Calculated properties

GaAl4P4Sb (space group C2) was studied in evGW0@PBEsol, where its calculated energy gap equals 1.3 eV.
Within DFT-HSE06, La2W2O9 (space group P-1) is found to have a calculated maximum gap around the Fermi energy of 4.507 eV and a calculated HOMO-LUMO energy gap ΔEHL of 4.507 eV.
Within DFT-HSE06, the (311) surface of cubic Ca2Sn (11.3 Å film) is found to have a WF of 3.3 eV.
ZnIn8 (space group I4/mmm, No. 139) was studied in DFT-PBEsol, where its formation energy per atom equals 0.0 eV/atom.
A Se atom occupying a N lattice site (Se(N)) (site 1 of 2) in anti-bixbyite Zn3N2 (1 in 16) was studied in DFT-HSE06, where its calculated maximum gap around the Fermi energy equals 0.700 eV and its calculated HOMO-LUMO energy gap ΔEHL equals 0.000 eV. In the lab, Zn3N2 (cubic anti-bixbyite, Ia-3) shows an optical gap of 1.35 eV (film, optical transmittance and reflectance).
A neutral Zr vacancy (15-fold site) in Zr3ZnN (space group Cmcm) (30-atom cell, from the pure elements) was studied in DFT-PBEsol, where its energy of formation equals 3.6 eV.
Within DFT-r2SCAN, CaPbMoO5 (space group Imm2, No. 44) is found to have a calculated energy gap of 2.7 eV.
The (010) surface of ordered In0.5Al0.5P0.5As0.5 (space group Cm, No. 8) (8.2 Å film) was studied in DFT-HSE06, where its calculated direct gap Eg,dir equals 2.282 eV.